Simulation summary

RbNaSnF6 [#163] by r²SCAN -> volume 18.8 Å^3/atom [measured: RbNaSnF6 (Pbcn): volume = 16.30 Å³/atom (diffraction)]
La3FeIn3Ge2 [P-62m] by r²SCAN -> maximum integrated spin magnetization within an atomic sphere 2.68 Bohr magnetons
Ga2HfBr4Cl2 [#12] by r²SCAN+rVV10 -> electron effective mass m_n* (density of states) 1.2 mₑ, N_c at 300 K 3.4e+19 cm^-3, splitting between the lowest and second-lowest conduction bands 0.30 eV, m_h* 1.3 mₑ, valence-band density-of-states effective mass 2.4 mₑ, VB effective density of states at 300 K 9.1e+19 cm^-3
Tl2Mg2US6 [#12] by r²SCAN+rVV10 -> electron occupation of the 6s subshell per thallium atom 1.9, mean energy of the filled thallium 6s states measured from the valence band edge -3.69 eV, electron occupation of the 6p subshell per thallium atom 0.9, electron occupation of the 6d subshell per uranium atom 2.9, electron occupation of the 5f subshell per uranium atom 2.8, mean energy of the filled uranium 5f states measured from the valence band edge -1.07 eV